According to rVV10, TaNb2S2Se4 (P3m1) has an elastic constant C33 of 52.05 GPa, an elastic constant C44 of 14.20 GPa and a Poisson's ratio (Hill average) of 0.241. At the DFT (PBEsol) level, Cu2ZnGeTe4 (I-4) (+1% uniaxial strain along [100]) shows an energy relative to the unstrained cell of 0.359 meV/atom and a uniaxial stress, positive in tension of 0.448 GPa. According to DFT (PBEsol), HgGa2S2Se2 (No. 5) has a mean electron mass of 0.14 electron masses. According to OFR2, Y2ZrScP2 (No. 71) (ε_biax = +1.6% in the (001) plane) has a volume of 20.9 Å³ per atom. According to DFT (r2SCAN), scheelite-type YVO4 (I41/a) has a computed smallest direct gap of 3.175 eV. In the lab, YVO4 (zircon, I41/amd) shows a band gap of 3.8 eV (single crystal, optical absorption and reflectance). According to DFT (PBEsol), L11 AuCu has a density of states within about 0.2 eV of the Fermi level of 0.309 states/eV per atom, a mean Fermi velocity of 10.99 10⁵ m/s, a shear modulus (Hill average) of 37.60 GPa, a Young's modulus (Hill average) of 105.1 GPa, a Poisson's ratio (Hill average) of 0.398 and a longitudinal speed of sound in a polycrystal of 3.845 km/s. In experiments on AuCu (fcc, Fm-3m), the Young's modulus is 102.97 GPa (polycrystal). According to DFT (PBEsol), RuPtCoNi5 (No. 123) has a volume of 11.4 Å³ per atom. According to DFT (PBEsol), Ba4N2Se (No. 63) has an energy of formation of -0.92 eV per atom. At the DFT (r2SCAN) level, ZrSnPt6 (No. 225) shows a volume of 16.3 Å³ per atom. According to DFT (PBEsol), V6Mn4CoPd (No. 139) has a density of states within about 0.4 eV of the Fermi level of 0.898 states/eV per atom, a spin polarisation near the Fermi level of 4.00 %, a shear modulus (Hill average) of 88.91 GPa, a Young's modulus (Hill average) of 237.4 GPa, a highest zone-centre vibration of the computed cell of 340.6 cm⁻¹ and a largest spin moment on one atom of 0.938 μB. At the PET-MAD-S 1.6+D3(BJ) (machine-learned potential) level, SrIn2S4 (No. 97) shows a bulk modulus of 37 GPa. According to rVV10, ordered Si0.75Ge0.25S (No. 8) has a mean distance from Si to its 4 nearest neighbours of 2.294 Å and a mean distance from Ge to its 4 nearest neighbours of 2.366 Å.